DFT-PBEsol gives RbBeCl3 (space group Cmc21) (+2.4% uniaxial strain along [001], other dimensions held) (remark: without LO-TO splitting) a highest optical phonon frequency at Γ of 625 cm^-1.

DFT-PBEsol gives FrAlS2 (space group C2/c, No. 15) (remark: without LO-TO splitting) a highest optical phonon frequency at Γ of 514 cm^-1.

DFT-r2SCAN predicts that NaLa2CsTe4 (space group P2/m, No. 10) (remark: without LO-TO splitting) has a highest optical phonon frequency at Γ of 148 cm^-1.

DFT-r2SCAN gives Ga7As6P (space group I-4m2, No. 119) (remark: without LO-TO splitting) a highest optical phonon frequency at Γ of 358 cm^-1.

PET-OMat-S (machine-learned potential) predicts that chalcopyrite AgAlS2 (space group I-42d, No. 122) ((110) in-plane biaxial strain of +2.4%, no out-of-plane cell relaxation) (remark: without LO-TO splitting) has a highest optical phonon frequency at Γ of 393 cm^-1.

PBE0 gives BaCa2SeO6 (space group R-3, No. 148) (remark: without LO-TO splitting) a highest optical phonon frequency at Γ of 716 cm^-1.

Experimentally, MoSnO4 (P213) has a highest zone-centre phonon of 911 cm⁻¹ (nanostructure, Raman). DFT-r2SCAN predicts that MoSnO4 (space group P213, No. 198) ((001) plane strained biaxially by +1.5%) (remark: without LO-TO splitting) has a highest optical phonon frequency at Γ of 934 cm^-1.

DFT-PBEsol predicts that CuTlI4 (space group I-4) (remark: without LO-TO splitting) has a highest optical phonon frequency at Γ of 152 cm^-1.

DFT-PBEsol gives Mg2Bi2O7 (space group C2/m) (remark: without LO-TO splitting) a highest optical phonon frequency at Γ of 780 cm^-1.

DFT-r2SCAN predicts that Be2Cd2Se3S (space group Cm, No. 8) (using the Be2Zn2Se3S cell parameters) (remark: without LO-TO splitting) has a highest optical phonon frequency at Γ of 585 cm^-1.

r2SCAN+D3(BJ) predicts that As4Se5 (space group P21/m, No. 11) (at p = 3 GPa) (remark: without LO-TO splitting) has a highest optical phonon frequency at Γ of 261 cm^-1.

HISS predicts that SrMgPd2 (space group R-3m, No. 166) (remark: without LO-TO splitting) has a highest optical phonon frequency at Γ of 267 cm^-1.

DFT-HSE06 predicts that TiAg2In (space group P4mm) (remark: without LO-TO splitting) has a highest optical phonon frequency at Γ of 218 cm^-1.

SevenNet-l3i5+D3(BJ) (machine-learned potential) predicts that Zn2HfSiO6 (space group R3, No. 146) (remark: without LO-TO splitting) has a highest optical phonon frequency at Γ of 772 cm^-1.

DFT-r2SCAN predicts that GaAlB2N4 (space group Amm2, No. 38) (remark: without LO-TO splitting) has a highest optical phonon frequency at Γ of 952 cm^-1.

HSE06+D3 gives ICl3 (space group P-1) (at 2 GPa) (remark: without LO-TO splitting) a highest optical phonon frequency at Γ of 368 cm^-1.